First-principles data

According to r2SCAN, La3SmNi4 (Pm) (remark: 4f moments left out) has a magnetization M of 0.00 μB per atom.
According to r2SCAN, CaCoC2 (Cmcm) has a mass density of 4.08 g/cm³, a cohesive energy (E_coh) of 5.60 eV/atom and a DOS(EF) of 0.309 per eV per atom.
According to HSE06, ZnRb2SiTe4 (I-42m, No. 121) has a calculated lowest direct bandgap of 2.07 eV and a calculated electronic band gap Eg with SOC included of 1.60 eV.
According to r2SCAN, V2O5 (P-4m2) has a calculated lowest direct bandgap of 1.30 eV. In the lab, V2O5 (Pmmn) shows a smallest direct gap of 2.3 eV (powder, diffuse reflectance).
According to HSE06+D3, Ti13P2S27 (P1, No. 1) has a ΔEf of -1.32 eV/atom.
According to r2SCAN, Ti2Hf3Si3 (P63/mcm, No. 193) (remark: the magnetic order is undecided) has a magnetization M of 0.00 μB per atom.
According to r2SCAN+rVV10, the Sn2HfO4 (100) surface (P42/mbc, No. 135) has a γ_surf of 0.49 J m⁻².
According to r2SCAN, the Cu3Bi2LaO3Se3 (302) surface (Pmmn, No. 59) has a γ_surf of 0.54 J m⁻².
According to r2SCAN+D4, Lu6Y4Te15 (C2/m) has a K0 of 27 GPa.
At the r2SCAN level, Sc3CO2 (Cmcm) shows a specific surface energy of the easiest face in its most favourable termination of 1.43 J m⁻² and a WF of the most easily formed facet in its most stable termination of 2.32 eV.
According to r2SCAN, Sn3Ni2Mn2 (Pnma, No. 62) has a K0 of 91 GPa.
At the r2SCAN+rVV10 level, the Cu interstitial (Cu_i) in SnHgLi2Te4 (I-42m, No. 121) shows a change in total magnetic moment of the cell on adding one Cu atom of 0.00 μB.
At the r2SCAN level, Mg7MnScGa8Al7O32 (P1) shows a mass density of 4.59 g/cm³ and an energy above the convex hull of competing phases of 20 meV per atom.
According to r2SCAN, AgBaNaSiO4 (P-42c, No. 112) has a ΔEf of -2.36 eV/atom.
At the r2SCAN level, the Al10Ni5Fe4 (100) surface (P4/m, No. 83) shows a γ_surf of 2.00 J m⁻².
According to r2SCAN, VPaO5 (Pma2, No. 28) has an O2 release energy of 3.80 eV per molecule and a mass of O2 liberated in step 1 per unit mass of starting material of 1.5 %.